Calculations on the (10-18) TaC surface [P63/mmc, #194] with r2SCAN yield a WF of 4.28 eV. Experimentally, TaC (Fm-3m) has a work function of 4.38 eV.
With r2SCAN, we obtain for the (001) NiLaC surface [P42/mmc, #131] (spin-paired calculation) a WF of 1.90 eV.
With r2SCAN, we obtain for the (01-11) CaGe2 surface [P-3m1, #164] a WF of 4.07 eV.
Calculations on the (041) surface of HfCoAl2 [Cmcm] (no spin) with r2SCAN yield a WF of 4.05 eV.